First-principles data

Tl2VO3 in P2_1/m; r2SCAN+U (remark: the magnetic order is undecided); magnetic moment per atom: 0.2 μB per atom
FeNiB2 in Pmn2_1; r2SCAN; magnetic moment per atom: 0.4 μB per atom
CsCl-type RuAl; PBE; ΔHf: -0.6 eV/atom [measured: formation enthalpy -120 kJ/mol]
Na3GaH6 in Cc; r2SCAN; mass density: 1.72 g cm⁻³; energy relative to competing phases: 25 meV atom⁻¹; E_coh per atom: 2.20 eV/atom
Mn2SiO4 in Imma, double counting: following, kelvin: 600; PBEsol+DMFT at 600 K, paramagnetic; paramagnetic bandgap Eg calculated with DMFT: 4.2 eV; largest long-lived local moment of the paramagnet along a single axis from dynamical mean-field theory: 4.9 μ_B; maximum DMFT instantaneous local moment √⟨m_z²⟩: 4.88 μ_B
NaFeC2 in Amm2; r2SCAN; maximum magnetic moment on an individual atom: 2.83 μ_B; μ0M: 0.67 T; magnitude of the spin polarization at the Fermi level: 100 %; min(E_non-FM) − EFM: 34.1 meV per magnetic atom
TlB2F7 in R-3m; r2SCAN0; calculated Eg: 8.7 eV
KRh2As2 in I4/mmm; r2SCAN+rVV10; atomic volume: 21 Å^3/atom
Co(SCN)2 in P-1; r2SCAN+rVV10; atomic volume: 15 Å^3/atom [measured: Co(SCN)2 (C2/m): volume 16.55 Å³/atom (2 K, diffraction)]
Na4CrO2F3 in P21/m; r2SCAN+rVV10; mass density: 3.50 g cm⁻³; energy relative to competing phases: 69 meV atom⁻¹; E_coh per atom: 4.32 eV/atom
NaLiBa2F6 in Fm-3m; r2SCAN+rVV10; atomic volume: 13 Å^3/atom
monoclinic LiMnO2 in C2/m; r2SCAN+U+rVV10; calculated Eg: 2.0 eV
LiNiF4 in P1; r2SCAN+U; magnetic moment per atom: 0.0 μB per atom
Mg2BeH6 in P-1; r2SCAN; atomic volume: 9 Å^3/atom
Cs9Ni8O17 in P-1; r2SCAN; ΔHf: -1.3 eV/atom
BaMn4O5 in Immm; r2SCAN+U; atomic volume: 13 Å^3/atom